C54-titanium disilicide
functional: DFT (PBEsol)
volume per atom: 13.8 Å^3/atom
experimental value: volume 14.14 Å³/atom (diffraction)

Ba2CdTe3 (Pnma)
functional: r2SCAN+rVV10
calculated Kane parameter E_p for the transition across the lowest direct bandgap: 0.00 eV

BaReH9 (P63/mmc)
functional: r2SCAN meta-GGA
net magnetic moment μ: 0.00 μ_B/atom

zinc selenite (Pnma)
functional: r2SCAN+rVV10
calculated band gap: 4.18 eV

ScRuGe (P-62m)
functional: r2SCAN, from the Fermi surface
mean plasma frequency: 2.86 eV

lithium thiocyanate (C2/m)
functional: r2SCAN+rVV10
volumetric mass density: 1.59 g cm⁻³
decomposition energy ΔE_d (compound minus competing phases): 139 meV atom⁻¹
energy of cohesion: 4.74 eV per atom

sulvanite-type copper tantalum sulfide
functional: r2SCAN+rVV10
volume per atom: 20.2 Å^3/atom

BaAg2Au2Sb2 (R-3m)
functional: r2SCAN+rVV10
net magnetic moment μ: 0.00 μ_B/atom